DFT results

| crystal | symmetry | system | method | remark | result | expt. |
|---|---|---|---|---|---|---|
| AlBNAs | R3m | - | PBEsol | - | elastic stiffness coefficient c33 349.1 GPa; elastic stiffness coefficient c44 70.76 GPa; Poisson's ratio (Voigt–Reuss–Hill average) 0.224; polycrystalline longitudinal elastic wave velocity vl 8.273 km s⁻¹; transverse sound velocity vt of the polycrystalline aggregate 4.931 km s⁻¹; Debye temperature derived from elastic moduli 702.2 K | - |
| In2NAs | P-4m2 | - | PBEsol | doubtful | average band velocity magnitude at EF 2.735 10⁵ m/s | - |
| YTi3N4 | Pm-3m | - | PBE | - | formation energy from the elements -1.51 eV/atom | - |
| marcasite-type FeSe2 | - | - | PBEsol | - | theoretical lowest direct bandgap 0.898 eV | - |
| GaAlN2 | P4/mmm | -1.5% uniaxial strain along [110] | PBEsol | - | K0 255 GPa | - |
| rhombohedral GeTe | - | at p = 4.5 GPa | LDA | - | V/N 23.6 A^3/atom | GeTe (Fm-3m) at ambient pressure: volume 27.27 Å³/atom (diffraction) |
| Cu2InGaTe4 | I-4 | - | PBEsol | - | G_Hill 23.37 GPa; E_Hill 61.14 GPa; maximum phonon frequency at Γ (simulation cell) 195.0 cm⁻¹; ΔH_mix relative to CuInTe2 (I-42d) and CuGaTe2 (I-42d) 3.842 meV atom⁻¹; Poisson's ratio (Voigt–Reuss–Hill average) 0.308; polycrystalline longitudinal elastic wave velocity vl 3.732 km s⁻¹ | - |
| D022 TiAl3 | I4/mmm | - | PBEsol | - | crystallographic density Dx 3.432 g/cc; average nearest-neighbor distance 2.699 Å; cell parameter a 3.817 Å; unit-cell edge length c 8.553 Å; avg. NN distance at the Ti site (12 neighbors) 2.811 Å | density 3.4 g/cm³, a = 3.83, c = 8.57 Å (D022) |
| alpha-Ta2C | - | - | AM05 | - | ρ0 × λ (∥ c) 20.16 10⁻¹⁶ Ω m² | - |
| Au2S | Pn-3m | - | PBE | - | theoretical lowest direct bandgap 1.848 eV | - |
| NaPd | Fd-3m | - | AM05+SOC | - | V/N 17.7 A^3/atom | - |
| Sr2ZnN2 | I4/mmm | at p = 20 GPa | PBEsol | - | cell parameter a 3.582 Å; unit-cell edge length c 12.04 Å; crystallographic density Dx 5.775 g/cc; average nearest-neighbor distance 2.020 Å; minimum distance from Sr to its nearest neighbors 2.396 Å; largest Sr–ligand distance in the first coordination shell 2.534 Å | Sr2ZnN2 (I4/mmm) at ambient pressure: a = 3.857, c = 12.935 Å (diffraction) |
| NbRu2Al | P4/mmm | - | PBEsol | - | elastic stiffness coefficient c13 155.0 GPa; elastic stiffness coefficient c33 428.2 GPa; elastic stiffness coefficient c44 108.3 GPa; Poisson's ratio (Voigt–Reuss–Hill average) 0.287; polycrystalline longitudinal elastic wave velocity vl 6.551 km s⁻¹; transverse sound velocity vt of the polycrystalline aggregate 3.579 km s⁻¹ | - |
| breithauptite (NiSb) | - | [0001] axis strained uniaxially by -1.5% | SevenNet-l3i5 (machine-learned potential) | - | softest optical mode frequency at q = 0 (negative if unstable) 104.6 cm⁻¹ | - |
| VC2 | P6/mmm | on the lattice of VB2 | PBE | - | magnetic moment 0.00 μB/atom | - |
| antifluorite Na2Se | Fm-3m | - | PBE | - | electron band mass 0.24 m0 | - |
| TiAg3 | P4/mmm | - | MACE-MPA-0 (machine-learned potential) | - | G_Hill 25.53 GPa; E_Hill 69.99 GPa; elastic stiffness coefficient c11 128.0 GPa; elastic stiffness coefficient c12 54.47 GPa; elastic stiffness coefficient c13 83.37 GPa; elastic stiffness coefficient c33 120.0 GPa | - |
| B2 RuGa | - | at p = 1.5 GPa | PBEsol | - | theoretical band gap Eg 0.00 eV | - |
| Al3BN2P2 | P-4m2 | [001] axis strained uniaxially by +0.8% | PBEsol | - | elastic stiffness coefficient c33 216.3 GPa; elastic stiffness coefficient c44 121.1 GPa; strain energy 0.344 meV atom⁻¹; σ_uniaxial (tensile > 0) 1.111 GPa; Poisson's ratio (Voigt–Reuss–Hill average) 0.243; polycrystalline longitudinal elastic wave velocity vl 9.682 km s⁻¹ | - |
| RbN3 | P4/mmm | at p = 12 GPa | PBEsol | - | softest optical mode frequency at q = 0 (negative if unstable) 167.1 cm⁻¹ | - |
| zinc blende CdTe | - | at p = 1 GPa | PBE | - | electron band mass 0.06 m0 | CdTe (F-43m) at ambient pressure: electron mass 0.106 m_e |
| K4BeSb2 | R-3m | - | PET-OMat-S (machine-learned potential) | without LO-TO splitting | top zone-centre optical mode 698 cm⁻¹ | - |
| CdZnS2 | P-4m2 | ε_biax = +2.4% in the (001) plane | RPBE | - | V/N 24.2 A^3/atom | - |
| CaF2 | Fm-3m | - | PBEsol | without LO-TO splitting | top zone-centre optical mode 320 cm⁻¹ | highest zone-centre phonon 323 cm⁻¹ (fluorite, single crystal, 300 K, Raman spectroscopy) |